First-principles data

[SevenNet-0 (machine-learned potential)] IrCu3N in Pm-3m: atomic volume = 11.8 Å^3/atom
[DFT-PBEsol] SnGe in F-43m: atomic volume = 28.6 Å^3/atom
[PET-OMAD-S (machine-learned potential)] cubic barium titanate, +1% strain applied along the [110] axis: atomic volume = 12.6 Å^3/atom; vs expt.: unstrained BaTiO3 (Pm-3m): volume 12.86 Å³/atom (diffraction)
[DFT (r2SCAN)] TaNb2C3 in Immm, -1% biaxial strain in the (001) plane: atomic volume = 11.1 Å^3/atom